Compound; Space group; System; Method; Remark; Result; experiment
α-germanium telluride; R3m; uniaxially strained by -1.2% along [0001]; RPBE; without LO-TO splitting; highest phonon wavenumber at q = 0 (without LO–TO splitting) 144 1/cm; unstrained GeTe (rhombohedral ferroelectric, R3m): highest zone-centre phonon = 127 cm⁻¹ (Raman scattering)
ordered Hf0.2Zr0.8Se2; I4/m; -; SevenNet-0 (machine-learned potential); -; formation energy from the elements -1.2 eV per atom; -
alpha-MoO3; Pnma; -; r2SCAN+rVV10; -; calculated E_g^dir 2.973 eV; MoO3 (orthorhombic alpha-MoO3, Pnma): smallest direct gap = 3.2 eV (nanostructure, diffuse reflectance spectroscopy)
ZnBi; Pbca; +3% (001) biaxial strain; PBEsol; -; "lattice parameter a 6.570 Å; lattice parameter b 8.185 Å; cell length c 8.049 Å; crystallographic density D_x 8.421 g cm⁻³; mean nearest-neighbor separation 2.706 Å; minimum first-shell distance around Bi 2.755 Å"; -
La2FeAlO6; P4/mmm; -; rSCAN; -; "average DOS within approximately ±0.2 eV of the Fermi level 0.108 states/eV per atom; spin polarization near E_F -44.08 %"; -
Hf3Ge2; P4/mbm; -; PET-OMat-S (machine-learned potential); -; formation energy from the elements -0.7 eV per atom; -
yttrium niobate; P4/nbm; -; PBEsol; -; conduction-band effective mass 3.48 mₑ; -
Ba2TiTaO6; P4/mmm; under biaxial strain of +2.4% in the (100) plane, other dimensions fixed; PBEsol; -; "average DOS within approximately ±0.2 eV of the Fermi level 0.242 states/eV per atom; ΔE vs. the undeformed cell 18.25 meV atom⁻¹; average in-plane normal stress (+ tensile, − compressive) 8.914 GPa"; -
PbGaSnH; P3m1; -; PBE; doubtful; average DOS within approximately ±0.2 eV of the Fermi level 0.173 states/eV per atom; -
Fe3Co3Pt2; Pmmm; -; PBEsol; -; average volume per atom 12 A^3/atom; -
iron(II) oxide; Fm-3m; -; PET-OMat-S (machine-learned potential); -; "second-order elastic constant C11 121.1 GPa; second-order elastic constant C12 149.2 GPa; second-order elastic constant C44 49.54 GPa"; C11 = 217 GPa (cubic, single crystal, nonstoichiometric wüstite, zero-pressure value of linear fit below 4.7 GPa, GHz ultrasonic interferometry), C12 = 121 GPa (rock salt, 298 K, nonstoichiometric Fe(1-x)O), C44 = 46 GPa (wüstite, single crystal)
Ag2YTe2F; Cmmm; constrained to the Na2YTe2F lattice; PBEsol; -; "mean nearest-neighbor separation 2.706 Å; avg. NN distance at the Ag site (8 neighbors) 3.224 Å"; -
ordered GaAs0.2Sb0.8; I-4; -; PET-MAD-S 1.6 (machine-learned potential); -; formation energy from the elements -0.3 eV per atom; -
Si8Ge3C3Sn2; P3m1; +2% uniaxial strain along [0001], other dimensions held; PBE; -; "mean nearest-neighbor separation 2.215 Å; minimum first-shell distance around C 1.895 Å; longest C bond length in the first coordination shell 2.252 Å"; -
EuAl2Ge; Pnma; -; PBE+U; -; formation energy from the elements -0.4 eV per atom; -
NaCoIrO4; P4122; -; PBE+U; -; average volume per atom 12 A^3/atom; -
PdIr3Ge4; Pm; -; PBE; -; average DOS within approximately ±0.2 eV of the Fermi level 0.323 states/eV per atom; -
Co3Cu3Cd2N2; P-4m2; -; r2SCAN; -; "average DOS within approximately ±0.2 eV of the Fermi level 0.368 states/eV per atom; spin polarization near E_F -49.12 %; largest atomic spin magnetic moment 1.219 μB"; -
AgBaF3; Pm-3m; -; PBEsol; -; formation energy from the elements -2.3 eV per atom; -
high tridymite (silica); -; +2% (0001) biaxial strain; PBEsol; -; "lattice parameter a 5.364 Å; cell length c 8.460 Å; crystallographic density D_x 1.893 g cm⁻³; mean nearest-neighbor separation 1.620 Å; minimum first-shell distance around Si 1.611 Å; longest Si bond length in the first coordination shell 1.629 Å"; unstrained SiO2 (high tridymite, P63/mmc): a = 5.03, c = 8.22 Å (above 200 C), density = 2.2 g/cm³ (given as specific gravity)
TiMoCu; F-43m; -; LAK; -; "average DOS within approximately ±0.2 eV of the Fermi level 0.182 states/eV per atom; average Fermi velocity 3.149 10⁵ m/s; spin polarization near E_F 6.73 %; largest atomic spin magnetic moment 1.699 μB"; -
SrZn2N2; P2/m; uniaxially strained by +1.6% along [100], zero transverse strain; optB88-vdW; -; "average DOS within approximately ±0.2 eV of the Fermi level 0.215 states/eV per atom; ΔE vs. the undeformed cell 1.428 meV atom⁻¹; tension-positive uniaxial stress 1.965 GPa"; -
ordered Ba0.5Ca0.5SnO3; P4/mmm; -; HSE03; -; calculated bandgap 2.8 eV; -
ordered PbS0.5Se0.5; P4/nmm; -; LDA; doubtful: it includes the strain energy of another functional's geometry; formation energy from the elements -0.5 eV per atom; -